DFT results

| Crystal | Space group | Case | Theory | Result | experiment |
|---|---|---|---|---|---|
| CSi3 | P-3m1 | - | DFT-PBE | cell volume per atom 14.9 Å³/atom | - |
| Cd5S2Se2Te | I-4m2 | -3% uniaxial strain along [001] | PET-OMat-S (machine-learned potential) | cell volume per atom 29.3 Å³/atom | - |
| monoclinic SnMoSe₄ | P2/m, monoclinic | - | r2SCAN+rVV10 | cell volume per atom 23.8 Å³/atom | - |
| MgO | Fm-3m | - | PET-OMat-S (machine-learned potential) | cell volume per atom 9.6 Å³/atom | volume 9.44 Å³/atom (diffraction) |
| monoclinic Zr₃Ti₃MoN₇ | Cm, monoclinic | - | MACE-MPA-0 (machine-learned potential) | cell volume per atom 10.9 Å³/atom | - |
| L12 PtNi₃ | - | lattice fixed to that of PtCu₃ | DFT-PBE | total magnetic moment per atom 0.61 μB/atom | unstrained PtNi3 (Cu3Au type (L1_2), ordered, Pm-3m): saturation moment per atom 0.38 μB (annealed, ordered; extrapolated to 0 K) |
| rocksalt AlAs | - | - | DFT-PBEsol | incompressibility 90 GPa | AlAs (F-43m): bulk modulus 74 GPa (X-ray diffraction in a diamond anvil cell) |
| trigonal TaNbN₂ | P3m1, trigonal | - | MACE-MPA-0 (machine-learned potential) | c44 42.01 GPa; Poisson's ratio (Voigt–Reuss–Hill average) 0.411; speed of sound (longitudinal, polycrystalline) 5.376 km s⁻¹; transverse wave speed c_T in a polycrystalline solid 2.087 km s⁻¹; θ_D from elastic constants 301.5 K | - |